First-principles data

Tb₄As₂Se₃ (space group Cm, monoclinic) by r2SCANh => volume per atom 27 Å3/atom
Y4AlSe2 (space group Cmcm) by r2SCAN+rVV10 => volume per atom 26 Å3/atom
CsSiBr3 (space group R3m) by HSE06+D3 => volume per atom 34 Å3/atom
In₄Na₂K₃I₉ (space group Immm, orthorhombic) by r2SCAN+rVV10 => volume per atom 38 Å3/atom
In₁₄Mg₉GeS₃₂ (space group R3m, rhombohedral) by DFT-r2SCAN => volume per atom 22 Å3/atom
WGe₂ (tungsten digermanide) (space group Pnma, orthorhombic) by DFT-r2SCAN => volume per atom 16 Å3/atom
Sc₆B₈NCl (space group R3m, rhombohedral) by DFT-r2SCAN => volume per atom 11 Å3/atom
Hg₇TcGeAs₆P₆ (space group R3, rhombohedral) by r2SCAN+rVV10 => volume per atom 23 Å3/atom
Pt₄Ni₃CoMn (space group Cm, monoclinic) by DFT-r2SCAN => volume per atom 13 Å3/atom
K4MgO3 (space group P-1) by r2SCAN+rVV10 => volume per atom 17 Å3/atom
LaSr₃AsSe₃ (space group I-43m, cubic) by r2SCAN+rVV10 => volume per atom 30 Å3/atom
BiSb₂O₆ (space group C2/c, monoclinic) by DFT-r2SCAN => volume per atom 13 Å3/atom
Cs₂Te₂ (space group Cmce, orthorhombic) by r2SCAN+rVV10 => volume per atom 48 Å3/atom
Li3AlGeO5 (space group Pna21) by DFT-r2SCAN => volume per atom 10 Å3/atom
Ga2Mo3O12 (space group Pbcn) by DFT-r2SCAN => volume per atom 16 Å3/atom
TaRa₃CsO₆ (space group R-3c, rhombohedral) by DFT-r2SCAN => volume per atom 20 Å3/atom
Sr3Ca3RhPd2 (space group P-62m) by DFT-r2SCAN => volume per atom 29 Å3/atom
ThCoNiGa2 (space group P4/nmm) by DFT (LDA) => volume per atom 16 Å3/atom
NbO₅As (space group P2₁/c, monoclinic) by DFT-r2SCAN => volume per atom 14 Å3/atom
Ni₂Ti₃Si (space group Fd-3m, cubic) by DFT-PBEsol => volume per atom 13 Å3/atom
NiMg₄O₅ (space group P2/m, monoclinic) by r2SCAN+U => volume per atom 10 Å3/atom
TaScC (space group R-3m, rhombohedral) by DFT-r2SCAN => volume per atom 15 Å3/atom
Y₃N₂ (space group R-3m, rhombohedral) by r2SCAN+rVV10 => volume per atom 18 Å3/atom
Nb₅N₆ (space group P3₁12, trigonal) by DFT-r2SCAN => volume per atom 11 Å3/atom [experimental value: Nb5N6 (P63/mcm): volume 11.02 Å³/atom (diffraction)]
Au₈PtSc (space group P4/m, tetragonal) by DFT-r2SCAN => volume per atom 17 Å3/atom
V₄ScC₄ (space group I4/m, tetragonal) by DFT-r2SCAN => volume per atom 11 Å3/atom
CaCdS₂O₈ (space group I-4m2, tetragonal) by DFT-r2SCAN => volume per atom 12 Å3/atom
Be11Al2Si11P24 (space group C2) by LAK => volume per atom 17 Å3/atom
Sr5Ta6O20 (space group P-1) by r2SCAN+rVV10 => volume per atom 14 Å3/atom
Sc5Th2Zr3C4N6 (space group Cm) by DFT-r2SCAN => volume per atom 14 Å3/atom
TiGeO₄ (space group Pmma, orthorhombic) by r2SCAN+U => volume per atom 11 Å3/atom
Be(HCO₃)₂ (beryllium hydrogen carbonate) (space group C2/c, monoclinic) by r2SCAN+rVV10 => volume per atom 9 Å3/atom